1. TiMoN (I41md): MACE-MPA-0 (machine-learned potential) (remark: without LO-TO splitting) highest optical phonon frequency at Γ 527 cm^-1
2. CdS (P63/mmc): PBEsol E_form -0.51 eV per atom [measured: CdS (α, wurtzite, P63mc): formation enthalpy = -34.5 kcal/mol (298 K)]
3. TiNbC (R3m): AM05 theoretical band gap 0.00 eV
4. Cu2O (Pn-3m), +1% biaxial strain in the (001) plane: GW (G₀W₀@PBE) theoretical smallest valence-to-conduction band gap at the same k-point 1.067 eV [measured: unstrained Cu2O (Pn-3m): band gap = 2.0 eV (0 K)]
5. ZrTaB2 (P4/mmm), on the lattice of ZrTaC2: PBE average DOS within approximately ±0.2 eV of the Fermi level 0.289 states/eV per atom, average band velocity magnitude at EF 8.164 10⁵ m/s
6. zinc-blende ZnSe (F-43m), at 3 GPa: Stillinger-Weber (force field) cell volume per atom 21.8 Å^3/atom [measured: ZnSe (F-43m) at ambient pressure: volume = 22.76 Å³/atom (diffraction)]
7. D022 TiAl3 (I4/mmm), at 6 GPa: PBEsol (remark: without LO-TO splitting) highest optical phonon frequency at Γ 375 cm^-1
8. silver subfluoride (Ag2F) (P-3m1), -1% uniaxial strain along [1-100]: PBE+D3(BJ) average DOS within approximately ±0.2 eV of the Fermi level 0.119 states/eV per atom